First-principles data

Q: What does r²SCAN give for RbO$_{3}$I [R3m]?
A: The ρ is 4.659 g cm⁻³, the lattice parameter along the a axis is 6.391 angstrom and the c is 7.870 angstrom.
As measured, it has a density of 4.471 g/cm³ (305 K) and a = 6.413 Å.

Q: What does GGA-PBEsol give for ScAu$_{2}$Mg [Fm$\bar{3}$m]?
A: The ρ is 10.68 g cm⁻³, the average nearest-neighbour interatomic distance is 2.860 angstrom, the lattice parameter along the a axis is 6.604 angstrom and the average nearest-neighbor distance at the 8-coordinate Mg site is 2.860 angstrom.

Task: estimate the r²SCAN result for LaNbSe$_{4}$ [C2/c].
Answer: ρ 5.640 g cm⁻³, average nearest-neighbour interatomic distance 2.596 angstrom, lattice parameter along the a axis 8.439 angstrom, b 14.47 angstrom, c 6.516 angstrom and angle β between the conventional lattice vectors a and c 125.8 deg

Task: estimate the GGA-PBEsol result for ordered K$_{0.25}$Na$_{0.75}$MgSb [I4mm].
Answer: ρ 3.396 g cm⁻³, average nearest-neighbour interatomic distance 3.024 angstrom, lattice parameter along the a axis 6.586 angstrom, c 15.61 angstrom, mean bond length at the Na site for 13-fold coordination 3.658 angstrom and mean bond length at the K site for 13-fold coordination 3.668 angstrom

Q: What does GGA-PBEsol give for rock-salt RbI [Fm-3m]?
A: The ρ is 3.626 g cm⁻³, the average nearest-neighbour interatomic distance is 3.650 angstrom, the lattice parameter along the a axis is 7.300 angstrom and the average nearest-neighbor distance at the 6-coordinate I site is 3.650 angstrom.
Experiment gives RbI (Fm-3m) a density of 3.55 g/cm³ (NaCl type) and a = 7.32 Å (rocksalt).

Task: estimate the GGA-PBEsol result for cubic rhenium trioxide (under uniaxial strain of -2.25% in the [110] direction).
Answer: ρ 7.444 g cm⁻³, average nearest-neighbour interatomic distance 1.869 angstrom, shortest O–neighbor distance in the first coordination shell 1.867 angstrom, first-shell O bond distance (max.) 1.875 angstrom and mean transverse normal strain 0.792 %
Experimentally, unstrained ReO3 (D0_9, Pm-3m) has a density of 7.38 g/cm³.

Q: What does GGA-PBEsol give for calcium bismuthide (Ca$_{3}$Bi$_{2}$) [P$\bar{3}$m1]?
A: The ρ is 5.291 g cm⁻³, the average nearest-neighbour interatomic distance is 3.204 angstrom, the lattice parameter along the a axis is 5.309 angstrom, the c is 6.919 angstrom and the average distance from the Ca site to its first coordination shell is 3.413 angstrom.

Q: What does GGA-PBEsol give for WGe [P$\bar{6}$m2]?
A: The ρ is 13.65 g cm⁻³, the average nearest-neighbour interatomic distance is 2.562 angstrom, the lattice parameter along the a axis is 3.171 angstrom, the c is 3.584 angstrom and the average nearest-neighbor distance at the 6-coordinate Ge site is 2.562 angstrom.